crystal	symmetry	system	method	remark	result	measured
AlP3	R-3m	(11-20) surface, 10.6 Å film	DFT-HSE06	-	calculated bandgap energy 0.48 eV	-
GdPdIn	P31m	neutral In vacancy, 27-atom cell	DFT-HSE06	-	DOS near EF (about ±0.4 eV) 0.489 states/eV per atom; DOS spin polarization near EF -0.14 %; total magnetic moment per cell 66.78 μB; highest spin moment of any atom 7.207 μB	-
ordered GaTe0.5S0.5	P63mc	freestanding sheet, 2 layers thick	DFT (LDA)	-	calculated bandgap energy 0.39 eV	-
ZrPdSi	Pnma	Sn-on-Pd substitution (Sn_Pd), 1 in every 8 substituted	r²SCAN+rVV10	-	substitution energy 2.64 eV	-
Y2Sc4Ge3O2	I4/mmm	neutral Ge vacancy (V_Ge) (9-fold site), 33 atoms per supercell	DFT-HSE06	-	DOS near EF (about ±0.4 eV) 0.462 states/eV per atom	-
Mn2CoAl	F-43m	-	DFT-HSE06	doubtful: the moment doesn't fit the electron count, so bands are partly filled on this k-mesh	calculated energy separation between the highest filled and lowest empty states 0.000 eV; highest spin moment of any atom 3.738 μB	-
Sn3Ge2SiN8	Cm	-	DFT-PBEsol	-	calculated widest band gap in the vicinity of the Fermi level 0.673 eV; calculated energy separation between the highest filled and lowest empty states 0.673 eV	-
Ta5WAl2C4	P-3m1	neutral Ta vacancy (site 3 of 3), 48-atom cell, from the pure elements	DFT-HSE06	doubtful: it includes the strain energy of another functional's geometry	E_form 5.28 eV	-
Sc3ZnO	Pm-3m	-	DFT-HSE06	-	Poisson's ratio (Hill) 0.187; polycrystalline longitudinal elastic wave velocity vl 7.109 km/s; transverse acoustic velocity vT in polycrystalline form 4.411 km/s; Debye temperature ΘD from the average sound velocity 568.7 K	-
ordered Na0.5Li0.5O	P63/mmc	-	DFT-PBEsol	-	lowest zone-center optical phonon frequency (negative if imaginary) 94.41 cm^-1	-
RuO2 (100)	C2/m	thickness t = 20.7 Å	SevenNet-0 (machine-learned potential)	-	surface energy 1.01 J/m²	-
ordered BaMg1.5Zn0.5	R-3m	Cu-on-Mg substitution (Cu_Mg), 1 in every 12 substituted	DFT-PBEsol	-	substitution energy 0.56 eV	-
open-framework Si (Si24)	-	-	TPSSh	-	calculated widest band gap in the vicinity of the Fermi level 1.039 eV; calculated energy separation between the highest filled and lowest empty states 1.039 eV	band gap 1.3 eV (Si24, orthorhombic, direct, approximate value)
Zr2S3Se	Pmn21	sheet, 2 layers	DFT-r2SCAN	doubtful	ionization potential (IP) 6.42 eV	ZrS1.5Se0.5 (alloy, P-3m1): ionisation energy 6.74 eV ((001) face, photoemission threshold)
Rb2Te5	C2/m	(110) surface, 6.7 Å film	MACE-MPA-0 (machine-learned potential)	-	surface energy 0.13 J/m²	-
Ba2Zn	I4/mmm	(110) surface, 14.3 Å film	DFT-PBEsol	-	work function 2.55 eV	-